First-principles data

Calculations on NiCu3In2 [No. 164] (+1.2% (10-10) biaxial strain) with MACE-MPA-0 (machine-learned potential) (remark: without LO-TO splitting) yield a top optical phonon of 182 cm⁻¹. With PBEsol+SOC, we obtain for TbSF [P4/nmm] a density of states within about 0.2 eV of the Fermi level of 2.398 states/eV per atom, a largest spin moment on one atom of 5.732 μB and a largest orbital moment on one atom, in size of 1.749 μB. Calculations on Hg3ZnSe2Te2 [Amm2] with Stillinger-Weber (force field) yield a bulk modulus of 50 GPa. Calculations on Cu2HgSiSe4 [I-42m] with PBEsol yield an energy of formation of -0.3 eV per atom. In experiments on ZrGeTe (P4/nmm), the band gap is 0 eV (tetragonal ZrSiS-type (PbFCl-type), metallic, no gap). Calculations on ZrGeTe [No. 129] with HSE06 yield a calculated band gap of 0.0 eV. With r2SCAN, we obtain for AgInGa4S4Se4 [No. 111] (remark: without LO-TO splitting) a top optical phonon of 349 cm⁻¹. With PET-MAD-S 1.6 (machine-learned potential), we obtain for Pt3CdAg [P2/m] a bulk modulus of 159 GPa. With LDA, we obtain for Ca4Te3O [No. 221] an energy of formation of -1.7 eV per atom.